Relaxed structures from a DFT study of Re on Bi's site in Bi2Te3 (R-3m)

They can include metastable forms and reference structures, such as a clean host or a free molecule. Learned potentials proposed many of the starting structures, and made any amorphous part.

A periodic cell (Bi19ReTe30, charge +4), relaxed in r2SCAN+rVV10 with forces of up to 0.14 eV/Å left:
50
Lattice="-10.9873 3.8061 0 -2.1975 6.3435 -10.4599 -2.1975 -8.8809 -10.4599" pbc="T T T"
Te -4.424 -2.519 -20.874
Bi -8.767 -0.169 -18.982
Bi -13.169 0 -18.84
Te -13.201 2.541 -17.157
Te -6.612 -1.31 -17.12
Te -10.938 -1.23 -17.11
Te -8.774 -2.512 -14.268
Te -4.378 -2.449 -14.306
Te -6.552 1.305 -14.257
Te -13.182 5.103 -14.251
Te -13.169 -2.473 -14.247
Te -10.937 1.284 -14.238
Bi -13.259 0.041 -12.588
Bi -8.82 -0.011 -12.565
Bi -6.55 3.799 -12.553
Bi -10.915 3.896 -12.597
Bi -10.979 -3.801 -12.485
Bi -6.593 -3.783 -12.543
Bi -13.158 7.572 -12.512
Bi -4.404 0.041 -12.448
Te -8.773 -5.08 -10.48
Te -10.978 -1.243 -10.441
Te -4.397 2.543 -10.437
Te -8.758 2.577 -10.414
Te -11.037 6.299 -10.422
Te -6.609 6.31 -10.425
Te -4.374 -4.778 -10.247
Te -6.31 -1.428 -10.215
Te -2.507 -1.402 -10.114
Bi -2.242 -6.485 -8.499
Bi -8.888 -2.442 -8.507
Bi -10.927 1.381 -8.472
Re -4.369 -2.611 -8.369
Bi -6.633 1.244 -8.417
Bi -2.211 1.267 -8.335
Bi -4.402 5.008 -8.328
Bi -8.776 5.061 -8.307
Te -6.313 -3.699 -7.062
Te -2.462 -3.629 -6.964
Te -4.454 -0.361 -6.863
Te -8.855 -0.022 -6.675
Te -6.602 3.719 -6.606
Te -11.012 3.779 -6.593
Te -2.198 3.784 -6.6
Te -2.181 -1.216 -3.855
Te -6.559 -1.223 -3.827
Te -8.78 2.576 -3.773
Te -4.387 2.551 -3.825
Bi -2.211 1.274 -2.129
Bi -6.603 1.331 -2.015

A periodic cell (Bi19ReTe30, charge +2), relaxed in r2SCAN+rVV10 with forces of up to 0.13 eV/Å left:
50
Lattice="-10.9873 3.8061 0 -2.1975 6.3435 -10.4599 -2.1975 -8.8809 -10.4599" pbc="T T T"
Bi -8.753 -0.079 -18.951
Bi -13.153 0.032 -18.857
Te -6.596 -1.307 -17.126
Te -10.945 -1.239 -17.126
Te -13.184 2.532 -17.118
Te -8.765 -2.495 -14.257
Te -4.356 -2.465 -14.277
Te -6.58 1.332 -14.258
Te -13.176 5.132 -14.262
Te -8.78 5.124 -14.251
Te -13.169 -2.46 -14.248
Te -10.94 1.29 -14.216
Bi -6.568 -3.78 -12.551
Bi -10.955 3.9 -12.581
Bi -10.98 -3.771 -12.487
Bi -13.189 0.01 -12.51
Bi -8.812 0.017 -12.53
Bi -4.41 0.041 -12.477
Bi -6.597 3.801 -12.496
Bi -13.194 7.63 -12.532
Te -8.782 -5.06 -10.476
Te -10.977 -1.249 -10.473
Te -2.215 -8.846 -10.439
Te -4.405 2.542 -10.441
Te -8.77 2.577 -10.444
Te -11.011 6.339 -10.432
Te -6.585 6.363 -10.437
Te -4.397 -4.804 -10.294
Te -6.335 -1.434 -10.272
Te -2.472 -1.402 -10.158
Bi -2.204 -6.398 -8.468
Re -4.422 -2.471 -8.506
Bi -8.782 -2.488 -8.402
Bi -11.008 1.307 -8.388
Bi -6.676 1.255 -8.434
Bi -2.191 1.287 -8.379
Bi -4.387 5.05 -8.373
Bi -8.787 5.071 -8.356
Te -6.275 -3.682 -7.015
Te -2.528 -3.644 -7.041
Te -4.432 -0.316 -6.924
Te -6.597 3.725 -6.652
Te -8.834 -0.041 -6.609
Te -10.999 3.791 -6.621
Te -2.191 3.773 -6.641
Te -2.209 -1.219 -3.838
Te -8.772 2.587 -3.781
Te -4.383 2.555 -3.822
Bi -2.207 1.282 -2.092
Bi -6.604 1.347 -2.016

A periodic cell (Bi19ReTe30, charge +2, atomic moments summing to 2 μB), relaxed in r2SCAN+rVV10 with forces of up to 0.15 eV/Å left:
50
Lattice="-10.9873 3.8061 0 -2.1975 6.3435 -10.4599 -2.1975 -8.8809 -10.4599" pbc="T T T"
Te -4.411 -2.516 -20.897
Bi -8.758 -0.063 -18.906
Bi -13.163 0.006 -18.847
Te -10.965 -1.255 -17.104
Te -6.59 -1.31 -17.115
Te -13.173 2.53 -17.125
Te -8.769 -2.508 -14.264
Te -4.363 -2.476 -14.276
Te -6.577 1.308 -14.253
Te -13.182 -2.502 -14.241
Te -10.94 1.283 -14.211
Te -13.192 5.112 -14.249
Te -8.8 5.092 -14.241
Bi -6.578 -3.803 -12.557
Bi -10.984 -3.793 -12.484
Bi -13.2 -0.001 -12.531
Bi -8.815 0.005 -12.539
Bi -4.41 0.024 -12.479
Bi -6.594 3.791 -12.496
Bi -10.966 3.89 -12.54
Bi -13.19 7.61 -12.514
Te -8.771 -5.076 -10.473
Te -10.975 -1.268 -10.46
Te -4.404 2.535 -10.443
Te -8.782 2.555 -10.424
Te -11.005 6.339 -10.439
Te -6.6 6.343 -10.436
Te -4.388 -4.843 -10.298
Te -6.353 -1.419 -10.282
Te -2.433 -1.365 -10.229
Re -4.392 -2.543 -8.567
Bi -2.2 -6.409 -8.463
Bi -8.784 -2.493 -8.415
Bi -6.633 1.249 -8.411
Bi -11.012 1.309 -8.416
Bi -2.2 1.262 -8.374
Bi -4.383 5.038 -8.359
Bi -8.777 5.071 -8.352
Te -6.301 -3.671 -6.981
Te -2.508 -3.663 -6.97
Te -4.43 -0.357 -6.907
Te -8.844 -0.031 -6.639
Te -6.594 3.727 -6.631
Te -11.007 3.775 -6.628
Te -2.194 3.78 -6.624
Te -2.214 -1.223 -3.82
Te -4.382 2.541 -3.832
Te -8.783 2.573 -3.778
Bi -2.222 1.267 -2.086
Bi -6.597 1.325 -2.012

A periodic cell (Bi19ReTe30, atomic moments summing to 1.8 μB), relaxed in r2SCAN+rVV10 with forces of up to 0.19 eV/Å left:
50
Lattice="-10.9873 3.8061 0 -2.1975 6.3435 -10.4599 -2.1975 -8.8809 -10.4599" pbc="T T T"
Bi -8.772 -0.016 -18.898
Bi -13.183 0.013 -18.838
Te -10.979 -1.26 -17.112
Te -6.602 -1.293 -17.124
Te -13.192 2.527 -17.112
Te -8.768 -2.485 -14.257
Te -4.362 -2.475 -14.272
Te -6.574 1.329 -14.27
Te -13.176 -2.493 -14.247
Te -10.939 1.299 -14.201
Te -13.174 5.117 -14.229
Te -8.813 5.076 -14.23
Bi -10.985 -3.786 -12.492
Bi -6.577 -3.78 -12.542
Bi -13.171 0.004 -12.506
Bi -8.792 0.033 -12.539
Bi -4.402 0.016 -12.478
Bi -6.609 3.798 -12.476
Bi -10.975 3.881 -12.499
Bi -13.189 7.635 -12.483
Te -2.211 -8.864 -10.45
Te -8.792 -5.082 -10.478
Te -10.98 -1.252 -10.49
Te -6.582 6.343 -10.45
Te -4.408 2.528 -10.434
Te -8.774 2.558 -10.437
Te -10.99 6.347 -10.431
Te -4.407 -4.848 -10.322
Te -6.376 -1.423 -10.304
Te -2.421 -1.376 -10.241
Re -4.408 -2.553 -8.644
Bi -2.2 -6.333 -8.428
Bi -8.771 -2.537 -8.41
Bi -6.624 1.207 -8.391
Bi -2.212 1.235 -8.382
Bi -11.013 1.275 -8.398
Bi -4.393 5.045 -8.369
Bi -8.78 5.06 -8.369
Te -6.296 -3.664 -6.995
Te -2.523 -3.634 -6.989
Te -4.413 -0.384 -6.919
Te -8.841 -0.072 -6.622
Te -6.598 3.726 -6.633
Te -11 3.77 -6.634
Te -2.216 3.761 -6.628
Te -2.189 -1.23 -3.803
Te -4.375 2.541 -3.821
Te -8.77 2.571 -3.779
Bi -2.207 1.251 -2.079
Bi -6.589 1.303 -2.019

A periodic cell (Bi19ReTe30, charge -2), relaxed in r2SCAN+rVV10 with forces of up to 0.13 eV/Å left:
50
Lattice="-10.9873 3.8061 0 -2.1975 6.3435 -10.4599 -2.1975 -8.8809 -10.4599" pbc="T T T"
Bi -8.76 -0.031 -18.89
Bi -13.183 -0.01 -18.848
Te -10.979 -1.274 -17.121
Te -6.573 -1.291 -17.146
Te -13.161 2.509 -17.107
Te -13.153 -2.482 -14.254
Te -6.54 1.327 -14.286
Te -8.726 -2.475 -14.249
Te -4.343 -2.503 -14.245
Te -10.929 1.267 -14.17
Te -8.831 5.05 -14.246
Te -13.164 5.121 -14.223
Bi -10.968 -3.792 -12.51
Bi -6.533 -3.812 -12.493
Bi -8.727 0.006 -12.545
Bi -4.373 -0.003 -12.488
Bi -10.968 3.816 -12.492
Bi -6.624 3.804 -12.474
Bi -13.201 7.648 -12.501
Bi -13.155 -0.001 -12.447
Te -8.778 -5.104 -10.489
Te -10.945 -1.257 -10.501
Te -4.408 2.528 -10.459
Te -8.788 2.573 -10.464
Te -6.573 6.317 -10.495
Te -10.985 6.363 -10.458
Te -4.388 -4.83 -10.273
Te -6.341 -1.421 -10.267
Te -2.434 -1.362 -10.219
Re -4.386 -2.586 -8.594
Bi -2.143 -6.339 -8.396
Bi -8.74 -2.557 -8.405
Bi -6.606 1.207 -8.378
Bi -2.207 1.247 -8.381
Bi -11.006 1.252 -8.401
Bi -4.377 5.041 -8.396
Bi -8.78 5.055 -8.4
Te -6.268 -3.704 -7.051
Te -2.523 -3.648 -7.02
Te -4.407 -0.445 -7.009
Te -11.012 3.762 -6.657
Te -8.835 -0.078 -6.638
Te -6.582 3.747 -6.641
Te -2.229 3.77 -6.628
Te -2.205 -1.193 -3.805
Te -4.356 2.54 -3.805
Te -8.754 2.58 -3.804
Bi -2.198 1.28 -2.066
Bi -6.609 1.259 -2.028
Te -10.973 3.798 -0.03

A periodic cell (Bi19ReTe30, charge -1, atomic moments summing to 0.9 μB), relaxed in r2SCAN+rVV10 with forces of up to 0.18 eV/Å left:
50
Lattice="-10.9873 3.8061 0 -2.1975 6.3435 -10.4599 -2.1975 -8.8809 -10.4599" pbc="T T T"
Bi -8.791 -0.023 -18.889
Bi -13.2 0.007 -18.834
Te -11.006 -1.265 -17.098
Te -6.607 -1.293 -17.135
Te -13.185 2.524 -17.107
Te -4.365 -2.497 -14.258
Te -6.575 1.32 -14.266
Te -13.184 -2.485 -14.249
Te -8.771 -2.479 -14.243
Te -10.946 1.284 -14.176
Te -13.181 5.124 -14.233
Te -8.829 5.075 -14.235
Bi -10.999 -3.781 -12.496
Bi -6.573 -3.795 -12.513
Bi -13.185 0.008 -12.465
Bi -8.783 0.019 -12.52
Bi -4.401 0.015 -12.49
Bi -6.628 3.804 -12.47
Bi -10.989 3.869 -12.495
Bi -13.201 7.655 -12.494
Te -8.808 -5.084 -10.474
Te -10.978 -1.258 -10.48
Te -6.586 6.325 -10.469
Te -2.216 6.343 -10.463
Te -4.418 2.524 -10.449
Te -8.797 2.567 -10.44
Te -11.001 6.355 -10.439
Te -4.428 -4.84 -10.284
Te -6.367 -1.412 -10.304
Te -2.434 -1.375 -10.232
Re -4.417 -2.549 -8.632
Bi -2.199 -6.33 -8.406
Bi -8.753 -2.539 -8.397
Bi -6.618 1.202 -8.388
Bi -2.228 1.247 -8.388
Bi -11.038 1.271 -8.391
Bi -4.403 5.04 -8.385
Bi -8.79 5.066 -8.375
Te -6.277 -3.695 -7.01
Te -2.562 -3.64 -6.996
Te -4.412 -0.411 -6.94
Te -8.843 -0.069 -6.623
Te -6.598 3.737 -6.637
Te -11.022 3.774 -6.642
Te -2.248 3.764 -6.626
Te -2.212 -1.209 -3.802
Te -4.381 2.541 -3.808
Te -8.768 2.581 -3.785
Bi -2.213 1.276 -2.064
Bi -6.606 1.292 -2.007

A periodic cell (Bi19ReTe30, charge +1, atomic moments summing to 2.6 μB), relaxed in r2SCAN+rVV10 with forces of up to 0.12 eV/Å left:
50
Lattice="-10.9873 3.8061 0 -2.1975 6.3435 -10.4599 -2.1975 -8.8809 -10.4599" pbc="T T T"
Bi -8.769 -0.031 -18.906
Bi -13.175 0.023 -18.848
Te -6.599 -1.291 -17.12
Te -10.974 -1.247 -17.114
Te -13.182 2.549 -17.134
Te -8.759 -2.479 -14.262
Te -4.355 -2.467 -14.279
Te -6.572 1.331 -14.254
Te -13.174 -2.49 -14.241
Te -10.938 1.303 -14.208
Te -13.182 5.133 -14.241
Te -8.802 5.096 -14.233
Bi -6.575 -3.782 -12.552
Bi -10.974 -3.784 -12.493
Bi -13.188 0.009 -12.527
Bi -8.808 0.033 -12.539
Bi -4.403 0.041 -12.495
Bi -6.591 3.816 -12.482
Bi -10.961 3.898 -12.521
Bi -13.18 7.643 -12.49
Te -8.776 -5.068 -10.481
Te -10.975 -1.252 -10.471
Te -2.208 -8.851 -10.448
Te -4.402 2.544 -10.443
Te -8.787 2.567 -10.426
Te -10.996 6.349 -10.432
Te -6.593 6.351 -10.44
Te -4.399 -4.836 -10.323
Te -6.372 -1.394 -10.313
Te -2.424 -1.353 -10.254
Re -4.398 -2.529 -8.637
Bi -2.21 -6.349 -8.447
Bi -8.779 -2.5 -8.431
Bi -11.024 1.305 -8.41
Bi -6.618 1.251 -8.4
Bi -2.209 1.262 -8.374
Bi -8.781 5.073 -8.362
Bi -4.391 5.056 -8.367
Te -6.301 -3.658 -7.003
Te -2.516 -3.642 -6.964
Te -4.424 -0.36 -6.91
Te -8.849 -0.034 -6.651
Te -6.595 3.744 -6.626
Te -11.011 3.785 -6.629
Te -2.204 3.781 -6.631
Te -2.193 -1.22 -3.805
Te -8.77 2.582 -3.783
Te -4.374 2.553 -3.826
Bi -2.205 1.26 -2.086
Bi -6.589 1.323 -2.022

A periodic cell (Bi19ReTe30, charge +3, atomic moments summing to 1.2 μB), relaxed in r2SCAN+rVV10 with forces of up to 0.18 eV/Å left:
50
Lattice="-10.9873 3.8061 0 -2.1975 6.3435 -10.4599 -2.1975 -8.8809 -10.4599" pbc="T T T"
Bi -8.749 -0.104 -18.95
Bi -13.152 0.028 -18.858
Te -6.595 -1.306 -17.124
Te -10.947 -1.229 -17.12
Te -13.179 2.541 -17.132
Te -8.768 -2.501 -14.261
Te -4.357 -2.465 -14.295
Te -6.569 1.307 -14.252
Te -13.194 5.126 -14.269
Te -13.169 -2.472 -14.243
Te -10.926 1.284 -14.24
Bi -6.567 -3.779 -12.555
Bi -10.935 3.904 -12.615
Bi -10.976 -3.78 -12.476
Bi -13.208 0.013 -12.549
Bi -8.819 0.006 -12.539
Bi -4.412 0.047 -12.479
Bi -6.582 3.793 -12.51
Bi -13.189 7.618 -12.523
Te -8.772 -5.069 -10.479
Te -10.973 -1.245 -10.451
Te -2.218 -8.846 -10.435
Te -4.403 2.54 -10.447
Te -8.785 2.574 -10.427
Te -11.027 6.321 -10.431
Te -6.599 6.344 -10.436
Te -4.378 -4.82 -10.303
Te -6.345 -1.404 -10.259
Te -2.478 -1.374 -10.161
Bi -2.209 -6.404 -8.474
Re -4.391 -2.485 -8.509
Bi -8.8 -2.473 -8.43
Bi -11.008 1.316 -8.398
Bi -6.656 1.28 -8.431
Bi -2.191 1.299 -8.352
Bi -4.391 5.049 -8.366
Bi -8.787 5.07 -8.344
Te -6.285 -3.686 -7.023
Te -2.516 -3.645 -6.961
Te -4.441 -0.326 -6.9
Te -8.846 -0.02 -6.642
Te -6.596 3.741 -6.634
Te -11.009 3.793 -6.61
Te -2.193 3.792 -6.625
Te -6.562 -1.221 -3.816
Te -2.206 -1.211 -3.833
Te -8.783 2.589 -3.776
Te -4.384 2.56 -3.823
Bi -2.213 1.283 -2.094
Bi -6.6 1.346 -2.02

A periodic cell (Bi37ReTe57, charge +2, atomic moments summing to 1.9 μB), relaxed in r2SCAN+rVV10:
95
Lattice="-4.3949 10.1496 -10.4599 -15.3822 3.8061 0 -4.3949 12.687 10.4599" pbc="T T T"
Bi -17.596 12.682 -8.443
Bi -13.213 12.676 -8.439
Bi -8.802 12.662 -8.435
Te -13.168 15.227 -6.757
Te -4.396 7.606 -6.745
Te -15.388 11.409 -6.744
Te -10.995 11.408 -6.74
Te -6.588 11.406 -6.741
Te -17.567 15.226 -6.75
Te -8.777 15.205 -6.749
Te -13.186 17.775 -3.791
Te -8.794 17.789 -3.758
Te -10.991 6.357 -3.736
Te -6.59 6.365 -3.723
Te -17.588 10.169 -3.727
Te -13.171 10.153 -3.735
Te -8.785 10.16 -3.732
Te -4.406 10.172 -3.746
Te -15.376 13.97 -3.736
Te -10.972 13.964 -3.727
Te -6.586 13.968 -3.735
Te -17.597 17.78 -3.732
Bi -17.576 12.697 -2.063
Bi -8.817 12.72 -2.079
Bi -15.369 16.531 -2.07
Bi -13.184 5.084 -2.048
Bi -8.794 5.094 -2.027
Bi -4.391 5.099 -2.019
Bi -15.362 8.892 -2.041
Bi -10.973 8.879 -2.024
Bi -6.59 8.895 -2.049
Bi -13.19 12.676 -2.023
Bi -19.787 16.514 -2.039
Bi -10.969 16.532 -2.036
Bi -6.58 16.52 -2.032
Bi -17.592 20.337 -2.034
Bi -13.177 20.331 -2.048
Bi -8.778 20.32 -2.04
Te -0.013 0.013 -0.007
Te -10.99 3.815 -0.008
Te -6.591 3.835 0.005
Te -2.2 3.821 -0.004
Te -13.185 7.617 -0.014
Te -8.777 7.627 -0.003
Te -15.38 11.428 -0.026
Te -10.962 11.424 0.002
Te -13.188 15.225 -0.007
Te -8.8 15.212 -0.005
Te -19.795 19.044 -0.016
Te -15.402 19.049 -0.014
Te -11.005 19.031 -0.009
Te -21.992 22.841 -0.012
Te -13.199 22.834 -0.011
Te -17.596 22.851 -0.009
Te -4.399 7.892 0.164
Te -6.35 11.278 0.191
Te -17.824 15.103 0.166
Re -4.424 10.142 1.835
Bi -15.391 6.337 2.025
Bi -10.999 6.343 1.998
Bi -6.583 6.308 1.999
Bi -17.618 10.125 1.974
Bi -13.221 10.157 2.006
Bi -8.823 10.174 2.019
Bi -15.382 14.008 1.987
Bi -11.019 13.966 2.04
Bi -6.63 13.954 2.003
Bi -17.56 17.772 1.991
Bi -13.193 17.782 2.037
Bi -8.805 17.758 2.023
Bi -19.802 21.559 2.022
Bi -15.404 21.571 2.028
Bi -11.002 21.563 2.022
Te -17.875 12.872 3.392
Te -19.776 16.164 3.399
Te -6.321 9.039 3.455
Te -15.409 8.907 3.698
Te -10.995 8.895 3.707
Te -13.245 12.697 3.714
Te -8.812 12.701 3.728
Te -15.39 16.503 3.723
Te -11.004 16.504 3.73
Te -6.598 16.472 3.721
Te -17.602 20.275 3.717
Te -13.196 20.303 3.728
Te -15.402 11.444 6.721
Te -6.597 11.445 6.704
Te -11 11.451 6.723
Te -17.608 15.232 6.706
Te -13.195 15.247 6.73
Te -19.79 19.033 6.712
Te -8.804 15.306 6.769
Bi -15.39 13.98 8.414
Bi -11.002 13.964 8.435
Bi -6.575 13.968 8.422

A periodic cell (Bi37ReTe57, atomic moments summing to 1.8 μB), relaxed in r2SCAN+rVV10:
95
Lattice="-4.3949 10.1496 -10.4599 -15.3822 3.8061 0 -4.3949 12.687 10.4599" pbc="T T T"
Bi -17.594 12.682 -8.437
Bi -13.199 12.687 -8.437
Bi -8.799 12.684 -8.437
Te -13.162 15.24 -6.756
Te -8.777 15.228 -6.753
Te -4.397 7.599 -6.741
Te -15.382 11.417 -6.739
Te -10.988 11.412 -6.741
Te -6.594 11.409 -6.743
Te -17.576 15.222 -6.741
Te -13.185 17.77 -3.769
Te -10.983 6.36 -3.739
Te -6.581 6.368 -3.72
Te -17.585 10.164 -3.734
Te -13.176 10.167 -3.735
Te -8.771 10.165 -3.724
Te -4.395 10.172 -3.745
Te -15.375 13.974 -3.726
Te -10.95 13.955 -3.708
Te -6.59 13.972 -3.734
Te -17.596 17.779 -3.721
Te -8.795 17.778 -3.735
Bi -17.563 12.694 -2.056
Bi -8.782 12.706 -2.057
Bi -13.177 5.078 -2.05
Bi -8.781 5.092 -2.035
Bi -4.386 5.116 -2.014
Bi -15.361 8.885 -2.044
Bi -10.973 8.891 -2.033
Bi -6.57 8.909 -2.022
Bi -13.173 12.687 -2.009
Bi -19.784 16.509 -2.033
Bi -15.367 16.521 -2.045
Bi -10.965 16.511 -2.004
Bi -6.588 16.517 -2.027
Bi -17.586 20.325 -2.031
Bi -13.184 20.32 -2.029
Bi -8.79 20.321 -2.044
Te -0.004 0.012 -0.003
Te -10.987 3.812 -0.006
Te -6.59 3.825 -0.004
Te -2.196 3.81 -0.014
Te -13.184 7.614 -0.015
Te -8.783 7.621 -0.014
Te -15.374 11.416 -0.027
Te -10.975 11.426 -0.009
Te -13.194 15.23 -0.009
Te -8.804 15.221 -0.009
Te -19.785 19.039 -0.009
Te -15.401 19.04 -0.004
Te -10.989 19.029 -0.001
Te -21.985 22.839 -0.006
Te -17.589 22.843 0.002
Te -13.199 22.829 -0.001
Te -17.787 15.108 0.138
Te -4.383 7.872 0.15
Te -6.363 11.292 0.178
Re -4.383 10.152 1.761
Bi -10.991 6.345 2.018
Bi -15.394 6.353 2.031
Bi -6.574 6.359 2.004
Bi -13.19 10.147 2.024
Bi -17.593 10.166 2.007
Bi -8.781 10.157 2.011
Bi -15.411 13.945 2.021
Bi -11.02 13.95 2.033
Bi -6.606 13.928 2.025
Bi -17.608 17.737 2.021
Bi -8.801 17.737 2.032
Bi -13.216 17.75 2.024
Bi -19.8 21.552 2.036
Bi -15.412 21.551 2.037
Bi -11.005 21.555 2.023
Te -6.283 9.062 3.442
Te -17.886 12.858 3.41
Te -19.79 16.124 3.414
Te -15.386 8.91 3.721
Te -10.969 8.88 3.714
Te -13.213 12.669 3.732
Te -8.8 12.685 3.721
Te -15.4 16.474 3.72
Te -11.006 16.489 3.726
Te -6.581 16.466 3.742
Te -17.605 20.271 3.735
Te -13.194 20.282 3.724
Te -15.404 11.446 6.727
Te -10.991 11.446 6.731
Te -6.613 11.442 6.726
Te -17.591 15.23 6.71
Te -13.189 15.238 6.728
Te -19.788 19.019 6.713
Te -8.802 15.303 6.774
Bi -15.387 13.974 8.422
Bi -10.999 13.973 8.445
Bi -6.584 13.98 8.446

A periodic cell (Bi37ReTe57, charge -2), relaxed in r2SCAN+rVV10:
95
Lattice="-4.3949 10.1496 -10.4599 -15.3822 3.8061 0 -4.3949 12.687 10.4599" pbc="T T T"
Bi -13.194 12.688 -8.457
Bi -8.803 12.683 -8.46
Bi -17.593 12.683 -8.442
Te -4.408 7.592 -6.757
Te -15.383 11.424 -6.75
Te -10.988 11.413 -6.761
Te -6.606 11.408 -6.759
Te -8.781 15.224 -6.751
Te -17.583 15.218 -6.745
Te -13.175 15.229 -6.739
Te -13.197 17.736 -3.761
Te -8.797 17.785 -3.761
Te -10.975 6.364 -3.733
Te -6.569 6.366 -3.694
Te -17.591 10.171 -3.708
Te -13.18 10.165 -3.732
Te -8.751 10.168 -3.692
Te -4.385 10.167 -3.708
Te -10.898 13.919 -3.693
Te -15.392 13.959 -3.696
Te -6.583 13.958 -3.705
Te -17.601 17.756 -3.704
Bi -13.175 5.078 -2.055
Bi -17.577 20.308 -2.055
Bi -13.212 20.287 -2.052
Bi -8.82 20.312 -2.074
Bi -8.763 5.09 -2.033
Bi -4.366 5.13 -1.995
Bi -15.359 8.891 -2.042
Bi -10.953 8.9 -2.026
Bi -6.535 8.91 -1.962
Bi -17.57 12.702 -1.984
Bi -13.144 12.682 -1.997
Bi -8.732 12.685 -2.01
Bi -19.765 16.481 -1.982
Bi -15.386 16.475 -2.016
Bi -10.961 16.475 -2.005
Bi -6.593 16.515 -2.035
Te -10.991 3.807 -0.008
Te -6.601 3.794 -0.027
Te -2.189 3.79 -0.021
Te -13.183 7.606 -0.013
Te -8.791 7.605 -0.014
Te -15.357 11.409 -0.022
Te -10.985 11.419 -0.011
Te -13.167 15.233 -0.027
Te -8.796 15.231 -0.009
Te -10.979 19.033 -0.02
Te -19.786 19.055 -0.019
Te -15.387 19.053 -0.033
Te -21.985 22.85 -0.018
Te -17.588 22.843 -0.021
Te -13.186 22.821 -0.023
Te -4.392 7.889 0.214
Te -6.343 11.268 0.221
Te -17.79 15.103 0.178
Re -4.363 10.148 1.866
Bi -10.977 6.343 2.021
Bi -15.393 6.352 2.025
Bi -6.592 6.363 2.048
Bi -13.173 10.139 2.026
Bi -8.762 10.133 2.05
Bi -17.58 10.171 2.049
Bi -11.001 13.939 2.019
Bi -17.638 17.75 2.049
Bi -13.223 17.748 1.991
Bi -8.801 17.735 2.009
Bi -19.811 21.554 2.014
Bi -15.422 21.55 2.002
Bi -11.008 21.554 1.997
Bi -15.412 13.926 2.054
Bi -6.577 13.918 2.058
Te -6.224 9.068 3.426
Te -17.891 12.86 3.424
Te -19.774 16.087 3.429
Te -15.37 8.9 3.731
Te -10.959 8.86 3.728
Te -13.192 12.661 3.731
Te -8.782 12.673 3.725
Te -15.401 16.481 3.702
Te -11.006 16.487 3.698
Te -6.576 16.469 3.735
Te -17.614 20.293 3.728
Te -13.196 20.285 3.692
Te -15.415 11.444 6.716
Te -10.994 11.44 6.717
Te -6.613 11.441 6.703
Te -17.59 15.234 6.696
Te -13.188 15.231 6.719
Te -19.773 19.019 6.71
Te -8.788 15.321 6.775
Bi -15.394 13.969 8.399
Bi -10.988 13.995 8.441
Bi -6.578 13.983 8.444
Te -19.777 16.504 10.444

A periodic cell (Bi37ReTe57, charge -1, atomic moments summing to 0.9 μB), relaxed in r2SCAN+rVV10:
95
Lattice="-4.3949 10.1496 -10.4599 -15.3822 3.8061 0 -4.3949 12.687 10.4599" pbc="T T T"
Bi -17.599 12.685 -8.433
Bi -13.199 12.695 -8.437
Bi -8.807 12.679 -8.442
Te -4.407 7.6 -6.742
Te -15.389 11.422 -6.741
Te -10.993 11.41 -6.747
Te -6.605 11.405 -6.742
Te -17.584 15.221 -6.736
Te -13.169 15.237 -6.733
Te -8.781 15.219 -6.744
Te -13.192 17.749 -3.761
Te -10.977 6.366 -3.726
Te -6.579 6.38 -3.697
Te -17.588 10.162 -3.728
Te -13.176 10.167 -3.73
Te -8.751 10.164 -3.694
Te -4.402 10.162 -3.718
Te -10.922 13.937 -3.696
Te -15.382 13.963 -3.709
Te -6.591 13.972 -3.72
Te -17.596 17.782 -3.71
Te -8.799 17.786 -3.741
Bi -8.806 20.32 -2.054
Bi -13.176 5.083 -2.048
Bi -8.773 5.101 -2.017
Bi -4.373 5.137 -2.001
Bi -15.358 8.891 -2.043
Bi -10.962 8.9 -2.019
Bi -6.552 8.91 -1.972
Bi -17.565 12.694 -2.027
Bi -13.154 12.686 -1.993
Bi -8.752 12.702 -2.032
Bi -19.778 16.5 -2.014
Bi -15.38 16.495 -2.028
Bi -10.972 16.495 -2.001
Bi -6.592 16.525 -2.033
Bi -17.576 20.323 -2.045
Bi -13.194 20.309 -2.036
Te -0.008 0.015 -0.003
Te -10.993 3.814 0.001
Te -6.594 3.811 -0.003
Te -2.196 3.804 -0.01
Te -13.186 7.61 -0.007
Te -8.791 7.618 0.001
Te -15.365 11.41 -0.022
Te -10.981 11.428 -0.005
Te -13.182 15.232 -0.02
Te -8.798 15.229 -0.006
Te -15.397 19.049 -0.022
Te -10.987 19.028 -0.002
Te -19.784 19.053 -0.018
Te -21.99 22.847 -0.008
Te -13.192 22.822 -0.01
Te -17.591 22.851 -0.002
Te -17.799 15.101 0.145
Te -4.376 7.869 0.197
Te -6.35 11.293 0.208
Re -4.373 10.151 1.805
Bi -10.985 6.346 2.033
Bi -15.401 6.353 2.038
Bi -6.579 6.366 2.038
Bi -13.181 10.141 2.031
Bi -17.591 10.163 2.028
Bi -15.428 13.93 2.036
Bi -11.018 13.946 2.034
Bi -6.593 13.932 2.029
Bi -17.639 17.737 2.023
Bi -13.23 17.747 2.011
Bi -8.806 17.741 2.029
Bi -15.425 21.55 2.023
Bi -19.808 21.557 2.028
Bi -11.013 21.554 2.016
Bi -8.768 10.154 2.05
Te -6.244 9.068 3.428
Te -17.895 12.846 3.422
Te -19.798 16.115 3.426
Te -15.376 8.903 3.732
Te -10.963 8.873 3.731
Te -13.214 12.668 3.731
Te -8.788 12.692 3.728
Te -15.413 16.476 3.707
Te -11.014 16.494 3.716
Te -6.581 16.474 3.74
Te -17.615 20.276 3.729
Te -13.202 20.279 3.71
Te -6.614 11.447 6.715
Te -15.408 11.455 6.725
Te -10.98 11.452 6.728
Te -17.595 15.236 6.712
Te -13.187 15.248 6.737
Te -19.78 19.023 6.716
Te -8.799 15.328 6.784
Bi -15.387 13.978 8.419
Bi -6.583 13.986 8.448
Bi -10.99 13.994 8.451
